With SevenNet-l3i5 (machine-learned potential), we obtain for rhombohedral Hf2B [R3m] a volume of 16.4 Å³/atom.

Calculations on rutile germanium oxide [P42/mnm] (+4.5% [001]/[110] shear strain) with r²SCAN+D3(BJ) yield a lowest optical phonon at the zone centre (negative if imaginary) of 162.2 cm⁻¹, a mean electronic relative permittivity of 3.991 and a long-wavelength refractive index (mean over directions) of 1.998. Measurements on unstrained GeO2 (P42/mnm) find an electronic permittivity of 4.1 (in the basal plane). Measurements on unstrained GeO2 (crystalline, 6-coordinated Ge, P42/mnm) find a refractive index of 2.016 (at 589 nm, mean over crystal directions if anisotropic).